DFT results

With r²SCAN, we obtain for CaSbO₂Cl (Cmcm) a number of electrons in occupied 5s states per Sb atom of 1.5, a Sb 5s-band center vs. VBM (occupied states) of -6.31 eV, a number of electrons in occupied 5p states per Sb atom of 1.6, a Sb 5p-band center vs. VBM (occupied states) of -3.71 eV, a number of electrons in occupied 2p states per O atom of 5.1 and an O 2p-band center vs. VBM (occupied states) of -3.24 eV.

Calculations on the radium lanthanum protactinium oxide Ra₂LaPaO₆ (C2/m) with r²SCAN yield a Pa–O nearest-neighbor distance of 2.19 Å, a La–O nearest-neighbor distance of 2.41 Å and a Ra–O nearest-neighbor distance of 2.78 Å.

Calculations on C₈H₂₄La₂O₂₀P₄ (P1̄) with r²SCAN+rVV10 yield an electron effective mass m* of 9.50 m_0.

Measurements on CeO2 (Fm-3m) find a bulk modulus of 202 GPa (cubic fluorite, high-pressure powder XRD). With r²SCAN, we obtain for ceria (CeO2) (Fm-3m) a B0 of 192 GPa.

With r²SCAN, we obtain for LiEuPS₄ (I4₁/acd) an electron effective mass m* of 1.90 m_0.

With r²SCAN, we obtain for TiGeO₄ (Cmmm) a stiffness matrix element C44 of 122 GPa, a stiffness matrix element C55 of 166 GPa and a stiffness matrix element C66 of 55.9 GPa.

With r²SCAN+rVV10, we obtain for the potassium bismuth gold chloride K₂BiAuCl₆ (P1) a Bader volume averaged over K sites of 22.0 Å^3, a Bader volume averaged over Bi sites of 20.6 Å^3, a Bader volume averaged over Au sites of 30.5 Å^3 and a Bader volume averaged over Cl sites of 33.8 Å^3.

With r²SCAN, we obtain for B-type Lu₂O₃ an avg. Bader charge (Lu) of 2.17 e and an avg. Bader charge (O) of -1.45 e.